| crystal | symmetry | system | method | remark | result | lab value |
|---|---|---|---|---|---|---|
| stannite-type Cu2ZnSnSe4 | - | under 2 GPa pressure | PBE0 | - | calculated smallest direct gap 1.337 eV | Cu2ZnSnSe4 (tetragonal (kesterite or stannite), I-4) at ambient pressure: band gap 0.95 eV (300 K, spectroscopic ellipsometry) |
| Sb2SeTe2 | R3m | - | PBE+D3(BJ) | - | bulk modulus 42 GPa | Sb2SeTe2 (R-3m): bulk modulus 44 GPa (powder, high-pressure X-ray diffraction) |
| In2BAlAs4 | P3m1 | - | PET-OMat-S (machine-learned potential) | - | volume 24.1 Å³/atom | - |
| ScNbO4 | P-4m2 | - | B3LYP | - | calculated smallest direct gap 3.884 eV | ScNbO4 (monoclinic wolframite-type, P2/c): band gap 4.8 eV (powder, UV-vis diffuse reflectance) |
| Eu3Ga3Sn4 | I-43d | - | PBE+U | - | volume 27.3 Å³/atom | - |
| cubic LaAlO3 | - | - | PET-MAD-S 1.6 (machine-learned potential) | without LO-TO splitting | highest zone-center phonon frequency 654 cm-1 | - |
| calcite-type GaBO3 | R-3c | +3% biaxial strain in the (0001) plane | PET-OMat-S (machine-learned potential) | - | volume 9.3 Å³/atom | unstrained GaBO3 (R-3c): volume 8.53 Å³/atom (100 K, diffraction) |
| Te | Pm-3m | - | r2SCAN meta-GGA | doubtful | energy relative to the C2/m structure 7.41 meV/atom | - |